Simulation summary

| crystal | space group | system | functional | remark | result | expt. |
|---|---|---|---|---|---|---|
| HfWCN | P4/mmm, #123 | fixed HfNbCN cell | PBEsol | - | density of electronic states g(E) within roughly 0.2 eV on either side of the Fermi level 0.425 states/eV per atom; Fermi velocity averaged over the Fermi surface 7.104 10⁵ m/s | - |
| MnFe4B2P | I4/mcm, #140 | (100)-plane biaxial strain: -4.5%, cell clamped out of plane | PBEsol | doubtful | net magnetization 0.73 μ_B/atom | unstrained MnFe4B2P (alloy, tetragonal Cr5B3 type, I4/mcm): saturation moment per atom = 0.9387 μB (5 K, SQUID magnetometry) |
| Ru2PtNi | Cmmm, #65 | fixed Fe2PtNi cell | PBE | - | net magnetization 0.00 μ_B/atom | - |
| wurtzite AlAs | P63mc | - | revPBE | - | calculated smallest direct gap 1.690 eV | AlAs (F-43m): smallest direct gap = 3.0 eV (approximate) |